First-principles data

Within r2SCAN+D4, Bi12SiO20 in I23 is found to have a shear modulus of a randomly oriented polycrystal of 34.4 GPa, an isotropic modulus of elasticity E of 88.2 GPa, a Poisson coefficient ν in the isotropic approximation of 0.282, an elastic tensor component C11 of 138 GPa, an elastic tensor component C12 of 32.4 GPa and an elastic tensor component C13 of 32.4 GPa. Measurements on it find a shear modulus of 33 GPa, a Young's modulus of 84 GPa, a Poisson's ratio of 0.28, a C11 of 129.8 GPa (cubic, single crystal, 298 K) and a C12 of 29.7 GPa (cubic, single crystal, 298 K).
CeOs4P12 in Im-3 was studied in r2SCAN+rVV10, where its shear modulus of a randomly oriented polycrystal equals 133 GPa, its isotropic modulus of elasticity E equals 323 GPa, its Poisson coefficient ν in the isotropic approximation equals 0.220, its elastic tensor component C11 equals 374 GPa, its elastic tensor component C12 equals 102 GPa and its elastic tensor component C13 equals 102 GPa.
Within HSE06 hybrid DFT, calcium stannate (CaSnO3) in Pnma is found to have a shear modulus of a randomly oriented polycrystal of 90.3 GPa, an isotropic modulus of elasticity E of 230 GPa, a Poisson coefficient ν in the isotropic approximation of 0.271, an elastic tensor component C11 of 306 GPa, an elastic tensor component C12 of 103 GPa and an elastic tensor component C13 of 119 GPa. When CaSnO3 (Pnma) is measured, the shear modulus is 88 GPa (powder, ultrasonic interferometry).
Within PBE0, boron suboxide (B6O) in R-3m is found to have a shear modulus of a randomly oriented polycrystal of 223 GPa, an isotropic modulus of elasticity E of 511 GPa, a Poisson coefficient ν in the isotropic approximation of 0.148, an elastic tensor component C11 of 627 GPa, an elastic tensor component C12 of 132 GPa and an elastic tensor component C13 of 50.1 GPa. Measurements on it find a shear modulus of 198 GPa (ceramic, 298 K, with <1% B2O3, extrapolated to zero porosity) and a Young's modulus of 470 GPa (ceramic, 298 K, with <1% boron, extrapolated to zero porosity).